Calculated properties

Co15 Mn2 Th2 in R-3m, #166
functional: r²SCAN
maximum local magnetic moment: 3.48 μB
magnetization: 1.40 T
absolute DOS spin polarization at EF: 51 %

YbSbO4 in Pnc2
functional: HSE
maximum local magnetic moment: 0.98 μB
magnetization: 0.16 T

Cu1 Eu1 in Pnma, #62
functional: r2SCAN+U, with Eu²⁺ and U = 5 eV
lowest-lying empty 4f level position calculated with r2SCAN + Hubbard U: 8.4 eV
r2SCAN+U energy of the highest occupied 4f state: -2.0 eV

Ba1 S4 Si1 Zn1 in I222, #23
functional: r2SCAN+rVV10
formation enthalpy: -1.39 eV/atom

Ge1 Hf1 Te1 in P4/nmm, #129
functional: r²SCAN
volume per atom: 21.5 A^3/atom
expt.: volume = 21.22 Å³/atom (diffraction)

CrSe in P42/mmc
functional: r2SCAN+rVV10
formation enthalpy: -0.54 eV/atom

Fe3 Li2 O8 Te1 in C2/m, #12
functional: r2SCAN+U
volume per atom: 11.2 A^3/atom

BaVO3 in Pm-3m
functional: r²SCAN
maximum local magnetic moment: 0.87 μB
magnetization: 0.19 T
absolute DOS spin polarization at EF: 100 %
energy change from FM to the most stable non-FM ordering: 12.9 meV per magnetic atom

Br1 La1 O3 Ti1 in C2/m, #12
functional: r2SCANh
formation enthalpy: -3.33 eV/atom

Cs2TlInF6 in Fm-3m
functional: r2SCAN+rVV10
formation enthalpy: -2.81 eV/atom

B2 Co5 Hf2 Ni1 in P4/mbm, #127
functional: r²SCAN
volume per atom: 11.1 A^3/atom

Fe4Mo2O13 in P312
functional: r²SCAN
remark: the magnetic order is undecided
maximum local magnetic moment: 3.69 μB
magnetization: 0.09 T
energy change from FM to the most stable non-FM ordering: -252 meV per magnetic atom

Sr7Mn2O11 in I4/mmm
functional: r²SCAN
formation enthalpy: -2.81 eV/atom

Cl7 Ge1 Lu1 in R-3, #148
functional: HSEsol
formation enthalpy: -1.67 eV/atom

Bi2 Hg3 Te6 in P31m, #157
functional: HSE
computed minimum direct energy gap: 1.38 eV

Na3YbF6 in R-3
functional: r²SCAN
volume per atom: 14.8 A^3/atom

Lu3H2Te3F in P-6m2
functional: r2SCAN+rVV10
volume per atom: 18.7 A^3/atom

Ba7O2(O2)5 in Cmcm
functional: r²SCAN
formation enthalpy: -2.22 eV/atom

Sr3Sc2P4 in C2/c
functional: r²SCAN
volume per atom: 27.7 A^3/atom

C2HN3 in Cmc2_1, #36
functional: HSE
computed energy band gap: 6.10 eV

Fe5O5(OH)3 in Cm
functional: r²SCAN
maximum local magnetic moment: 3.70 μB
magnetization: 1.00 T
absolute DOS spin polarization at EF: 100 %
energy change from FM to the most stable non-FM ordering: -145 meV per magnetic atom

Na1 O4 Rb2 V1 in P2_1/m, #11
functional: r²SCAN
volume per atom: 17.6 A^3/atom

O7 S1 Te2 in Pmn2_1, #31
functional: HSE
computed energy band gap: 4.95 eV

Ca2 Fe1 O4 in P31m, #157
functional: r2SCAN+U
formation enthalpy: -2.50 eV/atom